* triclinic ordered Mg$_{0.0625}$Hg$_{0.4375}$Zn$_{0.5}$S [P1]: r2SCANh average volume per atom 22.3 Å³/atom
* monoclinic Cu$_2$HgSiSe$_3$S [Cm]: DFT (r2SCAN) average volume per atom 21.6 Å³/atom
* orthorhombic CoCrO$_4$ [Cmcm]: hybrid DFT (HSE06) average volume per atom 12.1 Å³/atom; vs experimental value: volume = 11.92 Å³/atom (diffraction)
* trigonal Ti$_3$ReRh$_2$ [P$\bar{3}$m1]: DFT (r2SCAN) average volume per atom 14.8 Å³/atom